How well do first-principles methods describe cubic BaCl2?

### Volume
| source | value | notes |
|---|---|---|
| GGA-PBE | 33.64 Å³/atom | calculated |
| GGA-PBEsol | 31.44 Å³/atom | calculated |
| PET-MAD-S 1.6+D3(BJ) (machine-learned potential) | 32.41 Å³/atom | calculated |
| SCAN | 32.64 Å³/atom | calculated |
| MS0 | 33.19 Å³/atom | calculated |
| r²SCAN | 32.91 Å³/atom | calculated |
| LDA | 30.34 Å³/atom | calculated |
| PBEsol+D3(BJ) | 30.85 Å³/atom | calculated |
| CHGNet 0.3.0+D3(BJ) (machine-learned potential) | 32.43 Å³/atom | calculated |
| MACE-MPA-0 (machine-learned potential) | 34.16 Å³/atom | calculated |
| SevenNet-0 (machine-learned potential) | 33.87 Å³/atom | calculated |
| r2SCAN+rVV10 | 32.28 Å³/atom | calculated |
| r2SCAN0 | 32.77 Å³/atom | calculated |
| AM05 | 32.56 Å³/atom | calculated |
| expt. | 32.95 Å³/atom | diffraction |

### Lattice constant a
| source | value | notes |
|---|---|---|
| PBE+D3(BJ) | 7.288 Å | calculated |
| GGA-PBE | 7.387 Å | calculated |
| r²SCAN | 7.333 Å | calculated |
| GGA-PBEsol | 7.242 Å | calculated |
| expt. | 7.34 Å | fluorite |
| expt. | 7.311 Å | fluorite |
| expt. | 7.6 Å | cubic high-temperature, above 920 C |